Simulation summary

Within PBEsol, PdPtSi (P4/nmm) is found to have a density of states N(E) averaged over approximately EF ± 0.4 eV of 0.228 states/eV per atom.
Au (P6/mmm) was studied in rSCAN, where its density of states N(E) averaged over approximately EF ± 0.4 eV equals 0.259 states/eV per atom.
Within BLYP, Bi₂CuPtBa₂ (P-6m2) (remark: doubtful: it includes the strain energy of another functional's geometry) is found to have a ΔEf of -0.73 eV/atom.
GaScLa₂C (P4/mmm) was studied in OFR2, where its density of states N(E) averaged over approximately EF ± 0.4 eV equals 0.633 states/eV per atom.
Zn₄Rh₃Ru₃Cr₂ (Pmmm) (2 + 2 superlattice) was studied in r2SCAN, where its net spin moment equals 0.36 μ_B/atom.
SnHg₂GeAs₄ (I-4) was studied in TPSS (remark: doubtful: it includes the strain energy of another functional's geometry), where its ΔEf equals 0.04 eV/atom.
Within PBEsol, InAlPt (P4/mmm) (2 + 2 superlattice) is found to have a mean atomic volume of 19.3 A^3/atom.
Within PET-OMat-S (machine-learned potential), RhMn₃Zr₄ (P4/mmm) is found to have a ΔEf of -0.29 eV/atom.
Within HSE06, Cd₂SeS (P3m1) (3 + 3 superlattice) is found to have a bulk modulus B of 55 GPa.
Within rSCAN, AlTi₃ (Pmmn) is found to have a density of states N(E) averaged over approximately EF ± 0.4 eV of 0.943 states/eV per atom.
Within LDA, a sheet of Sb2S2Te is found to have a CBM depth below vacuum of 5.06 eV.
Ga₂Co₂Ir₂FeHf (P-4m2) was studied in r2SCAN-L, where its net spin moment equals 0.51 μ_B/atom.
TlKS (Pnma) was studied in r2SCAN0, where its theoretical energy band gap equals 2.83 eV.
Co4LiGaGe2 (P4/mmm) (1 + 1 superlattice) was studied in HSE03, where its theoretical energy band gap equals 0.00 eV.
Zn₂YLaAs₂O₂ (P4mm) (1 + 1 superlattice) was studied in r2SCAN+rVV10, where its CBM effective mass equals 0.24 m₀.
Within GLLB-SC, Hg₂CdMgSe₄ (Pmm2) is found to have a hole effective mass (harmonic mean over directions) of 0.186 m₀.
Within r2SCAN, Zr2Cu2SnSiP2 (P-4m2) is found to have a ΔEf of -0.66 eV/atom.
Within HSE06, ZrTiSi (Pma2) (2 + 2 superlattice) is found to have a density of states N(E) averaged over approximately EF ± 0.4 eV of 0.605 states/eV per atom.
Within rev-vdW-DF2, PtSnSSe₃ (Cm) is found to have a ΔEf of -0.42 eV/atom.
Within r2SCAN, InGdO₃ (P-3m1) (2 + 2 superlattice) is found to have a hole effective mass (harmonic mean over directions) of 0.813 m₀ and a largest local magnetic moment (spin contribution) of 6.747 μ_B.
TaBiO₄ (P2/c) was studied in MACE-MPA-0 (machine-learned potential), where its mean atomic volume equals 14.0 A^3/atom. In experiments on TaBiO4 (Pnna), the volume is 13.72 Å³/atom (diffraction).
Ir₃Cr (Pm-3m) was studied in HSE06, where its density of states N(E) averaged over approximately EF ± 0.4 eV equals 0.497 states/eV per atom, its electron spin polarization in an energy window around EF equals 33.86 % and its largest local magnetic moment (spin contribution) equals 2.914 μ_B.
Pt4CuAuIn2 (P4/mmm) (1 + 1 superlattice) was studied in r2SCAN, where its mean atomic volume equals 16.2 A^3/atom.
Within r2SCAN, CdZrHfC (Amm2) (1 + 1 superlattice) is found to have a mean atomic volume of 17.4 A^3/atom.
Within PBEsol, Cu₄YLaLi₂P₄ (P-3m1) (2 + 2 superlattice) is found to have a theoretical energy band gap of 0.00 eV.
Zr2CoNiGe2 (Pmc21) (1 + 1 superlattice) was studied in r2SCAN+rVV10, where its ΔEf equals -0.76 eV/atom.
CoLaGe₂Si (I4mm) was studied in PET-OMat-S (machine-learned potential), where its mean atomic volume equals 18.3 A^3/atom.
Within PBEsol, BaSrMg6Ag4 (Pmma) (2 + 2 superlattice) is found to have a density of states N(E) averaged over approximately EF ± 0.4 eV of 0.536 states/eV per atom.
AuPd (R-3m) (4 + 4 superlattice) was studied in EAM (force field), where its mean atomic volume equals 16.1 A^3/atom.
Sn₂CaSe₃ (P-3m1) was studied in PBEsol, where its shear modulus (VRH average) equals 30.40 GPa, its VRH Young's modulus equals 76.83 GPa, its elastic modulus C11 equals 90.99 GPa, its elastic modulus C12 equals 28.14 GPa, its elastic modulus C13 equals 41.91 GPa and its elastic modulus C33 equals 82.32 GPa.
Zn₃Ta (P-6m2) was studied in PBEsol, where its theoretical energy band gap equals 0.00 eV.
Within r2SCAN, Ga₂AuFe (Pmma) is found to have a density of states N(E) averaged over approximately EF ± 0.4 eV of 0.493 states/eV per atom, an electron spin polarization in an energy window around EF of -43.78 % and a largest local magnetic moment (spin contribution) of 2.707 μ_B.